First-principles data

formula; symmetry; system; measured; theory; remark; result
Mn2IrCo3Ga2; P-4m2; -; -; DFT (r2SCAN); -; E_f -0.34 eV per atom
Cd2Mg4Se3Te3; P3m1, No. 156; -; -; DFT-PBEsol; -; "direction-averaged hole mass m_h (harmonic mean) 0.337 m₀; G_H 13.52 GPa; isotropic Young's modulus in the Voigt–Reuss–Hill (VRH) scheme 36.67 GPa; C11 64.93 GPa; C12 33.35 GPa"
RuAl2; I4/mmm, No. 139; -; -; WC; -; mean atomic volume 13.8 Å3/atom
Ir3Pt4Cu; P4/mmm, No. 123; -; -; r²SCAN+rVV10; -; electronic density of states near the Fermi level (within about 0.2 eV) 1.256 states/eV per atom
Si7C3; Cm, No. 8; -; -; PET-OMAD-S (machine-learned potential); -; Debye temperature from elastic constants 700.0 K
LiCu2F4; Fd-3m; -; -; WC; -; total magnetic moment per atom 0.14 μ_B/atom
Cs2LiVI6; P-3m1, No. 164; +2% uniaxial strain along [0001]; -; SevenNet-0 (machine-learned potential); -; mean atomic volume 42.1 Å3/atom
BaCa3S4; P4/mmm, No. 123; -; -; DFT-PBEsol; -; lowest Γ-point phonon frequency excluding acoustic modes (imaginary reported as negative) 59.60 cm-1
CoNi2Cu3Al6; Pm; +4.5% biaxial strain in the (001) plane; -; hybrid DFT (HSE06); -; calculated VBM–CBM gap 0.00 eV
BaLuP2O8; P-3m1, No. 164; -; -; MACE-MPA-0 (machine-learned potential); without LO-TO splitting; highest optical phonon frequency at Γ 969 cm-1
tin selenide; I4/m, No. 87; at 2 GPa; -; hybrid DFT (HSE06); -; ΔV/V_0 -11.20 %
Kr; Fm-3m; at 4 GPa; Kr (solid, Fm-3m) at ambient pressure: band gap 11.6 eV (single crystal); DFT (LDA); -; calculated lowest direct band-gap energy E_dir 7.195 eV
NbSnPtTe6; R3, No. 146; -2% biaxial strain in the (0001) plane; -; rVV10; -; "electronic density of states near the Fermi level (within about 0.2 eV) 0.573 states/eV per atom; strain energy 5.511 meV atom⁻¹; average in-plane stress (tensile positive) -1.382 GPa"
Mg2ZnCdO4; C2/m; -; -; MACE-MPA-0 (machine-learned potential); -; K_0 142 GPa
tetragonal bismuth ferrite; -; +3% uniaxial strain along [100], other dimensions held; -; optB88-vdW; -; calculated VBM–CBM gap 0.60 eV
CuAuNiSn2; P3m1, No. 156; -; -; hybrid DFT (HSE06); without LO-TO splitting; highest optical phonon frequency at Γ 209 cm-1
SrBi2Se6; P-31m, No. 162; -; -; DFT (LDA); -; electronic density of states near the Fermi level (within about 0.2 eV) 0.526 states/eV per atom
TiNbCo6; Fm-3m, No. 225; -; -; PET-OMat-S (machine-learned potential); -; "longitudinal wave speed c_L in a polycrystal 6.227 km s⁻¹; transverse elastic wave velocity in the polycrystal 3.441 km s⁻¹; Debye temperature from elastic constants 501.7 K"
PtNiAl2; I-4m2, No. 119; -; -; DFT (LDA); -; mean atomic volume 12.8 Å3/atom
Pb2HgS2Cl2; C2/m; -; -; mBEEF; -; calculated VBM–CBM gap 2.46 eV
cubic potassium hexachlorotellurate; Fm-3m, No. 225; -; volume 28.96 Å³/atom (diffraction); vdW-DF2; -; mean atomic volume 30.8 Å3/atom
Fe4PtPdNi2; Cmmm, No. 65; at 2.5 GPa; -; DFT (LDA); -; "electronic density of states near the Fermi level (within about 0.2 eV) 0.687 states/eV per atom; spin polarisation near the Fermi level -23.56 %; highest spin magnetic moment among all atomic sites 2.587 μ_B; orbital contribution to the magnetic moment of the most magnetic element 0.058 μ_B"
Al7P4Sb3; R3; -; -; DFT-PBEsol; -; K_0 70 GPa
Sn2LaTaO6; R-3; -; -; DFT-PBEsol; -; "median energy of optical transitions 5.686 eV; direction-averaged hole mass m_h (harmonic mean) 0.666 m₀"
Ti3Pd2PtGe2Si; Amm2, No. 38; +1% uniaxial strain along [001]; -; PET-OMat-S (machine-learned potential); -; mean atomic volume 15.6 Å3/atom
TiAsSe4; P2/m; -; -; rVV10; doubtful: it includes the strain energy of another functional's geometry; E_f -0.49 eV per atom
Nb11W; Immm; at 5 GPa; -; DFT (r2SCAN); -; mean atomic volume 17.4 Å3/atom
A15 Zr3Au; -; +1.5% biaxial strain in the (111) plane; unstrained Zr3Au (Pm-3n): band gap 0 eV (a metal, no gap); OFR2; -; calculated VBM–CBM gap 0.00 eV
CaSn2Te3; P-3m1, No. 164; -1% biaxial strain in the (0001) plane; -; PET-OMat-S (machine-learned potential); -; "strain energy 1.154 meV atom⁻¹; average in-plane stress (tensile positive) -0.559 GPa"
VFeCo6; P-6m2, No. 187; -; -; rVV10; doubtful; E_f -0.04 eV per atom
C44H34N2O6; P-1, No. 2; -; -; rVV10; -; calculated lowest direct band-gap energy E_dir 0.964 eV
La2RhIn4Ge2; I4/mmm, No. 139; on the lattice of La2RhAl4Ge2; -; BEEF-vdW; -; electronic density of states near the Fermi level (within about 0.2 eV) 0.417 states/eV per atom